First-principles data

- Ga2Se2Te [I4_1md, no. 109]: PET-MAD-S 1.6 (machine-learned potential) volume per atom 29.0 Å3/atom; vs experimental value: volume = 28.26 Å³/atom (diffraction)
- Sr4PbSe5 [I4/m]: DFT-PBEsol volume per atom 29.5 Å3/atom